Zr₂Cu (I4/mcm); linear response in PBEsol; λ_ep 1.56
Cu3Au-type ZrPt₃; r2SCAN meta-GGA; formation energy -1.10 eV/atom; vs expt.: ZrPt3 (P63/mmc): formation enthalpy = -552 kJ/mol, or -1.43 eV/atom (298 K)
FrLaO₂ (R3̄m); r2SCAN meta-GGA; high-frequency dielectric constant ε_∞ 4.00; wavenumber of the softest optical phonon 38 cm⁻¹; highest vibrational frequency 433 cm⁻¹
CsBiCl₂F₂ (Cmcm); r2SCAN+rVV10 (remark: without LO-TO splitting); highest-frequency Γ mode without LO–TO splitting 551 cm⁻¹
KBaScF6 (P3); r2SCAN meta-GGA; high-frequency dielectric constant ε_∞ 2.34; lowest zone-center optical phonon frequency 82 cm⁻¹; frequency of the highest optical mode at the Γ point (LO–TO splitting included) 569 cm⁻¹; average polar-mode frequency ⟨ω⟩ 137 cm⁻¹
BaMg₄B₅ (P4/mmm); r2SCAN, for the best-conducting or the mean polarisation (remark: above a zero of ε1 at 5.47 eV that is too damped to count); lowest plasmon energy (best-conducting or mean polarization) 13.34 eV
ZrCoBi (F4̄3m); r2SCAN meta-GGA; static ε_r 28.2
filled skutterudite CeFe₄P₁₂; r2SCAN meta-GGA; calculated band-gap energy 0.55 eV; vs expt.: band gap = 0.13 eV (filled skutterudite, single crystal, fit to activated behaviour)
BaPb₂As₂ (R3̄m); HSE06 with spin-orbit coupling; E_g (HSE06+SOC) 0.13 eV; signed inversion gap at the HSE06 level (positive if normal, negative if inverted) -0.16 eV; HSE06 topologically non-trivial gap 0.13 eV
SrAg4Sb2 (R-3m); r2SCAN meta-GGA; mean atomic volume 23.5 Å³ per atom; vs expt.: volume = 23.19 Å³/atom (295 K, diffraction)
RbLiCrO₄ (P31c); r2SCAN+rVV10; crystal density 3.10 g/cm³; formation energy ΔE_cp relative to the most competing phases -5 meV atom⁻¹; energy of cohesion 4.69 eV/atom
CsTiI₃ (I4/mcm); r2SCAN+rVV10; formation energy -1.23 eV/atom